Calculated properties

Task: estimate the TM result for Hg2Zn6SeS7 (Pm) (distant dopant pair) (remark: doubtful: it includes the strain energy of another functional's geometry).
Answer: E(pair) − E(isolated defects) -0.004 eV

Task: estimate the PBEsol+DMFT result for ScMnGe (001) (I4/mmm) (13.4 Å slab).
Answer: theoretical electronic band gap 0.00 eV

Q: What does GGA-PBEsol give for the (100) surface of CaAg2SnS4 (I-42m) (6.1 Å film)?
A: The ionisation energy is 5.26 eV.

Task: estimate the HSE result for the point defect Sn_i× in Pb4Cd3SnSe8 (Pm) (32-atom cell, μ_i = μ_i(pure element)) (remark: doubtful: it includes the strain energy of another functional's geometry).
Answer: defect formation energy 2.22 eV

Q: What does PET-OMat-S (machine-learned potential) give for Zr3NbN3 (001) (Cmcm) (11.5 Å slab)?
A: The specific surface energy is 1.44 J m⁻².

Q: What does r2SCAN+D3(BJ) give for RhNbO4 (010) (P2/c) (5.7 Å slab)?
A: The electron affinity is 5.79 eV.

Task: estimate the r2SCAN+rVV10 result for the (110) surface of Mn2ZnGa (Fm-3m) (4.1 Å film).
Answer: net magnetization 2.01 μB per atom

Q: What does GGA-PBEsol give for AuAgIn (110) (I4mm) (11.2 Å slab)?
A: The near-Fermi-level density of states (DOS, window half-width ≈ 0.2 eV) is 0.251 states/eV per atom.

Task: estimate the MS-PBEl result for the point defect Ba_K (8-fold site) in K3ZnF6 (I4/m) (1 of 9 replaced).
Answer: near-Fermi-level density of states (DOS, window half-width ≈ 0.4 eV) 0.524 states/eV per atom

Task: estimate the r²SCAN result for InAlO3 (Pnma).
Answer: theoretical minimum direct energy gap 3.212 eV

Q: What does GGA-PBEsol give for the point defect In_As× (site 3 of 3) in InGaAsSb (Pmm2) (24-atom simulation cell) (remark: doubtful)?
A: The net spin magnetization integrated over the cell is 0.219 μB and the largest local magnetic moment (spin contribution) is 0.024 μB.

Q: What does GGA-PBEsol give for ordered Rb0.5K2.5As (11-20) (P3m1) (11.5 Å slab)?
A: The specific surface energy is 0.25 J m⁻².

Task: estimate the SOGGA result for BaCaZnIn (F-43m).
Answer: near-Fermi-level density of states (DOS, window half-width ≈ 0.4 eV) 0.754 states/eV per atom

Q: What does HSEsol give for the point defect Pd_Au (5-fold site) in LaAu3In4 (P4/mmm) (1 of 12 replaced)?
A: The near-Fermi-level density of states (DOS, window half-width ≈ 0.4 eV) is 0.358 states/eV per atom.

Task: estimate the r²SCAN result for the (110) surface of NiAu2 (I4/mmm) (6.0 Å film).
Answer: electron work function 5.26 eV

Q: What does GGA-PBEsol give for BaSrAg2Zn2 (11-20) (P-3m1) (9.2 Å slab)?
A: The theoretical electronic band gap is 0.00 eV.

Q: What does HSE give for the point defect Pd_Sb (site 2 of 2) in GeSb2Te4 (R3m) (1 of 8 replaced) (remark: doubtful: the moment doesn't fit the electron count, so bands are partly filled on this k-mesh)?
A: The theoretical E_gap (HOMO-LUMO) is 0.000 eV, the net spin magnetization integrated over the cell is 1.5 μB and the largest local magnetic moment (spin contribution) is 0.574 μB.

Q: What does TM give for La substituting for Y in CaYPd5Si2 (P4/mmm) (1 in 4) (remark: doubtful: it includes the strain energy of another functional's geometry)?
A: The substitution energy E_sub is 0.24 eV.

Q: What does GAM give for Nb5In2 (100) (C2/m) (5.0 Å slab) (remark: doubtful)?
A: The near-Fermi-level density of states (DOS, window half-width ≈ 0.2 eV) is 1.255 states/eV per atom.

Task: estimate the PET-MAD-S 1.6 (machine-learned potential) result for Ag5Cu4 (Fmmm).
Answer: bulk modulus 101 GPa

Q: What does HSE give for Y2Cu2Ga (010) (C2/c) (8.1 Å slab)?
A: The electron work function is 3.36 eV.

Task: estimate the r²SCAN result for the point defect Al_Pb in pyrite-type PbO2 (1 of 16 replaced).
Answer: net spin magnetization integrated over the cell 1.07 μB and largest local magnetic moment (spin contribution) 0.491 μB

Task: estimate the r2SCAN+SOC result for BaIrRhP2 (100) (I-4m2) (5.9 Å slab) (remark: doubtful: it includes the strain energy of another functional's geometry).
Answer: specific surface energy 1.14 J m⁻²

Q: What does DFT-LDA give for Y2Ir3PtSi4 (P-4m2)?
A: The near-Fermi-level density of states (DOS, window half-width ≈ 0.4 eV) is 0.473 states/eV per atom.

Q: What does BEEF-vdW give for the point defect Be_Cd in chalcopyrite CdSiAs2 (1 of 8 replaced) (remark: doubtful: it includes the strain energy of another functional's geometry)?
A: The substitution energy E_sub is 0.39 eV.

Task: estimate the SevenNet-0 (machine-learned potential) result for a neutral Ni vacancy in Fe5Pt2Ni (Pbam) (32-atom cell, from the pure elements) (remark: doubtful: it relaxed to a cell whose proportions differ from the given one's by over 8%).
Answer: defect formation energy 0.76 eV

Task: estimate the r2SCAN+D3(BJ)-ATM result for ZrSnS4 (100) (P2_1) (12.5 Å slab).
Answer: electron affinity 5.91 eV

Experimentally, bulk HfSe2 (1T, P-3m1) has a smallest direct gap of 2.02 eV (reflectivity).
Q: What does rev-vdW-DF2 give for a two-dimensional (2D) nanosheet of 1T-HfSe2 (P-3m1) (4-layer-thick film)?
A: The theoretical minimum direct energy gap is 1.363 eV.

Task: estimate the r²SCAN result for the point defect Zr_Ti× in Zr2TiAu (P4/mmm) (32-atom simulation cell).
Answer: near-Fermi-level density of states (DOS, window half-width ≈ 0.4 eV) 0.832 states/eV per atom

Q: What does HSE give for ZrO2 (010) (C2/m) (10.4 Å slab)?
A: The average nearest-neighbor distance is 2.016 Å, the slab thickness between the outermost nuclei is 8.864 Å and the closest atom–atom distance is 1.938 Å.

Task: estimate the r²SCAN result for RuRh2Pt (110) (P4mm) (3.8 Å slab).
Answer: electron work function 5.37 eV

Q: What does HSE give for the point defect As_Se (site 1 of 2) in Ta2WSe2Te4 (P3m1) (1 of 8 replaced) (remark: doubtful: the cells may differ in a second way, such as a distortion that only some of them made, so their differences needn't come from the stated change)?
A: The near-Fermi-level density of states (DOS, window half-width ≈ 0.4 eV) is 0.416 states/eV per atom.